Computed values

With PET-OMat-S (machine-learned potential), we obtain for Zn3Mg3Ni4Sr2 (Cmmm) an atomic volume of 19 Å³/atom.
With r2SCAN+D3(BJ), we obtain for CF2OS (P21/c) (-1.5% biaxial strain in the (010) plane) an atomic volume of 15 Å³/atom.
With HSE12s, we obtain for Ni2Co3AgTa2 (Cmmm) an atomic volume of 12 Å³/atom.
With SevenNet-0 (machine-learned potential), we obtain for Zn2CdMg2O5 (I-4m2) an atomic volume of 13 Å³/atom.
Calculations on Lu8AsP3Sb4 (I4/mmm) with PBEsol yield an atomic volume of 24 Å³/atom.
With r2SCAN+D3(BJ), we obtain for RuO4 (C2/c) an atomic volume of 15 Å³/atom.
Calculations on ReCr5 (Cmmm) with PBEsol yield an atomic volume of 12 Å³/atom.
With r2SCAN+D3(BJ), we obtain for C9H8BrNO2 (P-1) (at 8 GPa) an atomic volume of 8 Å³/atom. In the lab, C9H8BrNO2 (P-1) at ambient pressure shows a volume of 11.08 Å³/atom (296 K, diffraction).
Calculations on SnO2 (Fd-3m) (-2.4% uniaxial strain along [110]) with r2SCAN yield an atomic volume of 15 Å³/atom. Experiment gives unstrained SnO2 (P42/mnm) a volume of 11.92 Å³/atom (diffraction).
Calculations on Co4PtCu (Pmm2) with EAM (force field) yield an atomic volume of 12 Å³/atom.
Calculations on gillespite-type CrSrSi4O10 with HISS yield an atomic volume of 14 Å³/atom. In experiments on CrSrSi4O10 (P4/ncc), the volume is 13.50 Å³/atom (diffraction).
Calculations on Sc3LaO6 (R-3) with PBEsol yield an atomic volume of 14 Å³/atom.
Calculations on Ni3NbGe2 (P63/mmc) with PBEsol yield an atomic volume of 13 Å³/atom.
Calculations on BaAs2Nb2O9 (I4/mmm) with rev-vdW-DF2 yield an atomic volume of 13 Å³/atom.
Calculations on C8H20Cu2I2N4S4 (P-1) ((010) in-plane biaxial strain of +1.5%) with rVV10 (remark: doubtful: the cell isn't fully relaxed) yield an atomic volume of 12 Å³/atom. When unstrained C8H20Cu2I2N4S4 (P-1) is measured, the volume is 12.75 Å³/atom (296 K, diffraction).
Calculations on TaNbAu8 (P4/m) with r2SCAN yield an atomic volume of 17 Å³/atom.
With HSE06, we obtain for Co2LaAs2 (I4/mmm) (remark: doubtful) an atomic volume of 17 Å³/atom. Experiment gives Co2LaAs2 (I4/mmm) a volume of 17.21 Å³/atom (298 K, diffraction).
With vdW-DF2, we obtain for CdNaI3 (R-3) ((0001) in-plane biaxial strain of -1%) an atomic volume of 39 Å³/atom.
With HSE06, we obtain for AgW6Se8 (R-3) an atomic volume of 21 Å³/atom.
With r2SCAN, we obtain for Al5CsS8 (C2/m) an atomic volume of 19 Å³/atom.
With PET-OMat-S+D3(BJ) (machine-learned potential), we obtain for In2Zn5S8 (I-4m2) (uniaxially strained by +0.8% along [110]) an atomic volume of 21 Å³/atom.
Calculations on WUB4 (Cmmm) ((001) in-plane biaxial strain of +3%) with PBEsol yield an atomic volume of 10 Å³/atom.
Calculations on ScCsH2P2O8 (P21/c) with MACE-MPA-0 (machine-learned potential) yield an atomic volume of 14 Å³/atom. When it is measured, the volume is 12.88 Å³/atom (295 K, diffraction).
With PET-OMAD-S (machine-learned potential), we obtain for BiAgNa2S4 (P-42c) (P-4 chemical order, 67% hetero-pairs) an atomic volume of 27 Å³/atom.